DFT results

At the PBEsol+DMFT level, MnS6F2 [C2/m] ((010) in-plane biaxial strain of -2.4%) shows a calculated energy gap of 2.02 eV.
According to LDA, Sc3Ga [Immm] has a density of states within about 0.2 eV of the Fermi energy of 0.943 states/eV per atom and an average Fermi velocity of 2.587 10⁵ m/s.
According to PBEsol, Al7InAs8 [P-3m1] has a density of states within about 0.4 eV of the Fermi energy of 0.266 states/eV per atom.
According to MACE-MPA-0 (machine-learned potential), Al6C3N2 [R-3m] (+1% [1-100] uniaxial strain) has a mean atomic volume of 11.6 Å³ per atom. In the lab, unstrained Al6C3N2 (R-3m) shows a volume of 11.08 Å³/atom (diffraction).
According to vdW-DF-C09, NiAgB2Cl8 [P-3m1] (remark: doubtful: it includes the strain energy of another functional's geometry) has a formation enthalpy of -0.73 eV per atom.
According to optB86b-vdW, Ta2Mn3Al [P4/mmm] ((110) in-plane biaxial strain of -1.2%) has a density of states within about 0.2 eV of the Fermi energy of 0.906 states/eV per atom, a spin polarization ratio near the Fermi energy of -73.33 %, a largest atomic spin magnetic moment of 0.850 Bohr magnetons, an E_strain of 4.637 meV/atom and a mean in-plane normal stress in the tension-positive convention of -4.741 GPa.
According to r2SCAN, TaWCr2C4 [C2/m] (constrained to the TaWV2C4 lattice) has a magnetic moment of 0.54 Bohr magnetons per atom.
At the AM05 level, Rb2TaNbO6 [Imm2] (remark: doubtful: it includes the strain energy of another functional's geometry) shows a formation enthalpy of -2.58 eV per atom.